formula & symmetry & system & method & remark & result & lab value \\
\hline
rutile WO2 & P42/mnm & (110) surface, 3.5 Å film & r2SCAN & - & surface energy 1.65 J m-2 & - \\
B2 caesium chloride(110) & - & slab thickness = 14.4 Å & HSE06@PBE & - & calculated band gap 5.67 eV & bulk CsCl (Pm-3m): band gap 8.3 eV \\
wurtzite zinc(II) oxide & - & fluorine substituting for oxygen ($\mathrm{F_{O}}$), sublattice concentration 1/18 & PBE & - & lattice parameter a 3.296 angstrom; length of lattice vector c 5.334 angstrom; average bond length at the dopant site (4 nearest neighbors) 2.214 angstrom; atomic volume change ΔΩ/Ω$_{0}$ 1.777 % & - \\
PtPdSi$_{2}$(010) & Pmc2$_{1}$ & slab thickness = 12.0 Å & PBEsol & - & surface energy 2.23 J m-2 & - \\
NiAs-type chromium monoantimonide(11$\bar{2}$0) & - & slab thickness = 6.0 Å & LDA & - & magnetic moment 1.53 Bohr magnetons per atom & - \\
RhCo(11$\bar{2}$0) & P$\bar{6}$m2 & slab thickness = 7.9 Å & PBEsol & - & mean NN distance 2.451 angstrom; slab thickness d between the centres of the outermost atoms 6.551 angstrom; shortest interatomic distance 2.383 angstrom & - \\
TiBi$_{2}$AlO$_{6}$ & R$\bar{3}$ & - & MACE-MPA-0 (machine-learned potential) & - & average volume per atom 11.9 Å³/atom & - \\
GaAl$_{5}$As$_{6}$ & P3m1 & neutral missing arsenic atom ($\mathrm{v_{As}}$) (site 6 of 6), 36 atoms/cell & HSE06 & - & calculated energy gap between occupied and unoccupied states 0.000 eV & - \\
PdNiAu$_{2}$ & P4/mmm & - & PBE & - & lattice parameter a 2.894 angstrom; length of lattice vector c 7.390 angstrom; crystallographic density D$_{x}$ 15.00 g/cm3; mean NN distance 2.714 angstrom; shortest interatomic distance 2.669 angstrom & - \\
hexagonal perovskite NaBa$_{3}$Ru$_{2}$O$_{9}$ & - & lanthanum substituting for barium ($\mathrm{La_{Ba}}$) (site 1 of 2), sublattice concentration 1/6 & PBE & not the ground state & lattice parameter a 5.956 angstrom; length of lattice vector c 14.13 angstrom; average bond length at the dopant site (12 nearest neighbors) 2.908 angstrom; atomic volume change ΔΩ/Ω$_{0}$ -2.364 % & - \\
TiGeSi(001) & C2/c & slab thickness = 10.9 Å & LDA & - & WF 4.08 eV & - \\
rock salt NaCl(110) & Fm$\bar{3}$m & slab thickness = 5.9 Å & PET-OMat-S (machine-learned potential) & - & surface energy 0.33 J m-2 & NaCl (Fm-3m): surface energy 0.3 J/m² (in air, splitting) \\
AuCu$_{2}$Sn$_{3}$ & Cm & - & PBE & - & N(E) within ~0.4 eV of E$_{F}$ 0.380 states/eV per atom & - \\
L10 NiFe(110) & P4/mmm & slab thickness = 7.0 Å & PBEsol & - & N(E) within ~0.2 eV of E$_{F}$ 1.068 states/eV per atom; maximum spin magnetic moment on a single atom 2.882 Bohr magnetons & - \\
GaAlN2 & R3m & (11-20) surface, 7.9 Å film & WC & doubtful: it includes the strain energy of another functional's geometry & surface energy 2.20 J m-2 & - \\
Na$_{2}$Zn$_{2}$O$_{3}$ & P4$_{3}$2$_{1}$2 & chlorine substituting for oxygen ($\mathrm{Cl_{O}}$) (4-fold site), sublattice concentration 1/12 & r2SCAN & - & lattice parameter a 6.286 angstrom; length of lattice vector c 9.630 angstrom; average bond length at the dopant site (2 nearest neighbors) 2.380 angstrom; atomic volume change ΔΩ/Ω$_{0}$ 7.072 % & - \\
V$_{2}$CoNiSi$_{2}$ & P$\bar{4}$m2 & neutral missing cobalt atom ($\mathrm{Va_{Co}}$), 24 atoms/cell & PBE & doubtful & N(E) within ~0.4 eV of E$_{F}$ 0.667 states/eV per atom & - \\
SrPbHfZrO$_{6}$ & R3m & - & PBEsol & - & m$_{h}$* (harmonic average over directions) 1.530 m_e & - \\
Na$_{2}$PdAs$_{2}$ & Cmcm & - & PET-MAD-S 1.6+D3(BJ) (machine-learned potential) & - & formation enthalpy -0.51 eV/atom & - \\
In$_{5}$N$_{2}$As$_{3}$ & Cm & iron substituting for indium ($\mathrm{Fe_{In}}$) (site 2 of 5), sublattice concentration 1/15 & HSEsol & - & M$_{tot}$ per cell 4.386 Bohr magnetons; maximum spin magnetic moment on a single atom 3.682 Bohr magnetons & - \\
α-Ta2C & P-3m1 & P substituting for C, 1 in 9 & PET-OMAD-S (machine-learned potential) & - & ΔE$_{sub}$ 1.49 eV & - \\
ordered In$_{0.5}$Ga$_{1.5}$O$_{3}$ & R3 & - & PBE & - & bulk modulus K 179 GPa & - \\
ordered In$_{0.6}$Al$_{0.4}$As$_{0.2}$Sb$_{0.8}$ & Cm & neutral indium-on-aluminum antisite ($\mathrm{In_{Al}}$) (next to 4 Sb), 30 atoms/cell & r²SCAN0 & - & calculated widest band gap in the vicinity of the Fermi level 1.704 eV; calculated energy gap between occupied and unoccupied states 1.704 eV & - \\
ordered In$_{0.5}$Al$_{0.5}$Sb(11$\bar{2}$0) & R3m & slab thickness = 11.2 Å & PBE & - & ionization potential (IP) 4.54 eV & - \\
B2 RuZr & Pm$\bar{3}$m & - & PBEsol & - & lattice parameter a 3.230 angstrom; crystallographic density D$_{x}$ 9.480 g/cm3; mean NN distance 2.797 angstrom; shortest interatomic distance 2.797 angstrom & a = 3.25 Å (diffraction) \\
NbTiO$_{4}$(100) & I$\bar{4}$m2 & slab thickness = 3.9 Å & PBE & - & WF 3.92 eV & - \\
Ti2GeSi3 & P2/c & (010) surface, 8.3 Å film & r2SCAN & doubtful: it includes the strain energy of another functional's geometry & surface energy 1.47 J m-2 & - \\
cooperite (platinum monosulfide) & - & (101) face, slab thickness = 15.3 Å & PBE & - & mean NN distance 2.303 angstrom; slab thickness d between the centres of the outermost atoms 13.58 angstrom; shortest interatomic distance 2.245 angstrom & - \\
SbSeBr (antimony selenide bromide) & Pnma & neutral missing antimony atom ($\mathrm{v_{Sb}}$), 24 atoms/cell & MS2 & doubtful & M$_{tot}$ per cell 0.333 Bohr magnetons; maximum spin magnetic moment on a single atom 0.105 Bohr magnetons & - \\
ordered Mg$_{0.5}$Zn$_{0.5}$Se(11$\bar{2}$0) & P3m1 & slab thickness = 8.2 Å & PBE & doubtful: it includes the strain energy of another functional's geometry & surface energy 0.31 J m-2 & - \\
AlAs (aluminium arsenide) & - & (110)-oriented slab, t ≈ 12 Å, outermost As atoms replaced with P & LDA & - & ionization potential (IP) 5.44 eV & - \\
Al2BAs3 & P3m1 & - & HSE06 & - & calculated widest band gap in the vicinity of the Fermi level 1.183 eV; calculated energy gap between occupied and unoccupied states 1.183 eV & - \\